DFT results

antifluorite Mg2Ge (Fm-3m) | r2SCAN | mean linear CTE at 300 K 14.9 10⁻⁶/K | mean coefficient of linear thermal expansion from 300 to 1000 K 15.8 10⁻⁶/K | fully quasi-harmonic thermal expansion coefficient at 300 K 15.8 10⁻⁶/K | mean Gruneisen coefficient γ(300 K) 1.37 | thermal pressure coefficient at 300 K 2.4 MPa/K | ΔVZP/V_static 0.71 % of volume; vs measured: linear thermal expansion coefficient 15 10⁻⁶/K (300 K, quoted from Chung et al.), Grüneisen parameter 1.38 (high-temperature value, thermal expansion)
orthorhombic Sb2Se3 | r2SCAN+rVV10 | mean linear CTE at 300 K 15.4 10⁻⁶/K | mean coefficient of linear thermal expansion from 300 to 1000 K 15.5 10⁻⁶/K | mean Gruneisen coefficient γ(300 K) 0.75 | thermal pressure coefficient at 300 K 1.1 MPa/K | ΔVZP/V_static 0.22 % of volume | volume V at T = 300 K 28.19 Å³/atom; vs measured: volume 26.92 Å³/atom (diffraction)
ZnAlPSe (R3m) | r2SCAN | mean linear CTE at 300 K 5.7 10⁻⁶/K | mean coefficient of linear thermal expansion from 300 to 1000 K 6.5 10⁻⁶/K | fully quasi-harmonic thermal expansion coefficient at 300 K 5.9 10⁻⁶/K | mean Gruneisen coefficient γ(300 K) 0.77 | thermal pressure coefficient at 300 K 1.3 MPa/K | ΔVZP/V_static 0.47 % of volume
columbite MgNb2O6 | r2SCAN | mean linear CTE at 300 K 6.3 10⁻⁶/K | mean coefficient of linear thermal expansion from 300 to 1000 K 7.7 10⁻⁶/K | fully quasi-harmonic thermal expansion coefficient at 300 K 6.5 10⁻⁶/K | mean Gruneisen coefficient γ(300 K) 1.02 | thermal pressure coefficient at 300 K 2.7 MPa/K | ΔVZP/V_static 0.72 % of volume
hexagonal SrAl2O4 (P6_3) | r2SCAN | mean linear CTE at 300 K 5.5 10⁻⁶/K | mean coefficient of linear thermal expansion from 300 to 1000 K 6.9 10⁻⁶/K | fully quasi-harmonic thermal expansion coefficient at 300 K 5.6 10⁻⁶/K | mean Gruneisen coefficient γ(300 K) 0.66 | thermal pressure coefficient at 300 K 1.4 MPa/K | ΔVZP/V_static 0.69 % of volume
CaAl2O4 (P2_1/m) | r2SCAN | mean linear CTE at 300 K 7.8 10⁻⁶/K | mean coefficient of linear thermal expansion from 300 to 1000 K 9.8 10⁻⁶/K | fully quasi-harmonic thermal expansion coefficient at 300 K 8.1 10⁻⁶/K | mean Gruneisen coefficient γ(300 K) 1.39 | thermal pressure coefficient at 300 K 3.8 MPa/K | ΔVZP/V_static 0.94 % of volume; vs measured: CaAl2O4 (P21/c): linear thermal expansion coefficient 6.8 10⁻⁶/K (273 to 1473 K)
alpha-Al4SiC4 | r2SCAN | mean linear CTE at 300 K 4.7 10⁻⁶/K | mean coefficient of linear thermal expansion from 300 to 1000 K 6.7 10⁻⁶/K | fully quasi-harmonic thermal expansion coefficient at 300 K 4.8 10⁻⁶/K | mean Gruneisen coefficient γ(300 K) 1.05 | thermal pressure coefficient at 300 K 2.5 MPa/K | ΔVZP/V_static 0.89 % of volume; vs measured: linear thermal expansion coefficient 6.2 10⁻⁶/K
YTa7O19 (P-6c2) | r2SCAN | mean linear CTE at 300 K 5.8 10⁻⁶/K | mean coefficient of linear thermal expansion from 300 to 1000 K 6.9 10⁻⁶/K | fully quasi-harmonic thermal expansion coefficient at 300 K 6.3 10⁻⁶/K | mean Gruneisen coefficient γ(300 K) 1.38 | thermal pressure coefficient at 300 K 3.5 MPa/K | ΔVZP/V_static 0.55 % of volume
CuGa2AsTe2 (I-4m2) | r2SCAN+rVV10 | mean linear CTE at 300 K 8.0 10⁻⁶/K | mean coefficient of linear thermal expansion from 300 to 1000 K 8.4 10⁻⁶/K | fully quasi-harmonic thermal expansion coefficient at 300 K 8.3 10⁻⁶/K | mean Gruneisen coefficient γ(300 K) 0.96 | thermal pressure coefficient at 300 K 1.5 MPa/K | ΔVZP/V_static 0.38 % of volume
Co7Ir (Fm-3m) | r2SCAN | mean linear CTE at 300 K 7.8 10⁻⁶/K | mean coefficient of linear thermal expansion from 300 to 1000 K 8.0 10⁻⁶/K | fully quasi-harmonic thermal expansion coefficient at 300 K 8.0 10⁻⁶/K | electronic component αe of the coefficient of thermal expansion -0.2 10⁻⁶/K | mean Gruneisen coefficient γ(300 K) 1.42 | thermal pressure coefficient at 300 K 4.9 MPa/K
TaRu3 (P-6m2) | r2SCAN | mean linear CTE at 300 K 6.3 10⁻⁶/K | mean coefficient of linear thermal expansion from 300 to 1000 K 6.7 10⁻⁶/K | fully quasi-harmonic thermal expansion coefficient at 300 K 6.7 10⁻⁶/K | electronic component αe of the coefficient of thermal expansion 0.1 10⁻⁶/K | mean Gruneisen coefficient γ(300 K) 1.94 | thermal pressure coefficient at 300 K 5.3 MPa/K
Si5O(PO4)6 (R-3) | r2SCAN | mean linear CTE at 300 K 4.0 10⁻⁶/K | mean coefficient of linear thermal expansion from 300 to 1000 K 5.6 10⁻⁶/K | fully quasi-harmonic thermal expansion coefficient at 300 K 4.0 10⁻⁶/K | mean Gruneisen coefficient γ(300 K) 0.52 | thermal pressure coefficient at 300 K 1.0 MPa/K | ΔVZP/V_static 0.86 % of volume